Calculated properties

Zn2(BO3)(OH) (P21) | TASK | calculated E_gap 5.09 eV; vs experimental value: band gap 5.33 eV (powder, 295 K, diffuse reflectance)
LiYPd2P2 (P63/mmc) | PBEsol | E_f -1.03 eV/atom
LuYS3 (Cmcm) | r2SCAN | calculated E_gap 1.06 eV
WTeO6 (R-3), temperature: 300 | Boltzmann equation in PET-MAD, on a structure that the potential relaxed and DFT didn't | relative weight of the Wigner coherence term in κ_lat at 300 K (BTE with an ML interatomic potential) 1 % | Γ_4ph/Γ_total of heat-carrying modes (300 K, BTE, ML potential) 4 % | phonon MFP at 50% of cumulative κL at 300 K from the Boltzmann transport equation with an MLIP 39.4 nm
ZrGeTe3Se (Cmc21) | HSE06 | calculated E_gap 0.93 eV
BaRh (Cmcm) | phonons alone in r2SCAN, at 300 K | r2SCAN electron mean free path at 300 K 8.0 nm
YRhSn (P-62m) | r2SCAN | cell volume per atom 20.9 Å^3/atom
ZnGa2P3H3Se (Cmc21) | r2SCAN | crystallographic density Dx 3.57 g cm⁻³ | energy above the convex hull of competing phases 47 meV atom⁻¹ | cohesive energy (E_coh) 3.03 eV/atom
AgBiS2 (Fd-3m) | r2SCAN+D4 | net magnetic moment μ 0.00 μB/atom
Zn2PbAs2 (P-3m1) | r2SCAN | net magnetic moment μ 0.00 μB/atom
K2PtC2 (P-3m1) | r2SCAN | E_f -0.18 eV/atom
LuRhCl6 (P312) | rev-vdW-DF2 | E_f -1.58 eV/atom
CsCuSeO3 (P21/m) | r2SCAN | crystallographic density Dx 4.50 g cm⁻³ | energy above the convex hull of competing phases 50 meV atom⁻¹ | cohesive energy (E_coh) 3.73 eV/atom
β-NaGaO2 | r2SCAN | total (electronic + ionic) dielectric constant 6.2
CaThAl4C4 (P-3m1) | phonons alone in r2SCAN, at 300 K | r2SCAN electron mean free path at 300 K 8.0 nm
MgSnGeO5 (C2/c) | a calculation of effective masses (r2SCAN on HSE06's structure, without spin-orbit coupling) | lowest hole effective mass in any crystal direction 2.05 m₀ | mh* along the heaviest direction 21.35 m₀ | energy separation between the highest and second-highest valence bands at the VBM k-point 0.50 eV | smallest vertical gap to the next band up among states near the conduction band edge 3.13 eV | minimum energy spacing between the highest and second-highest valence bands near the band edge 0.13 eV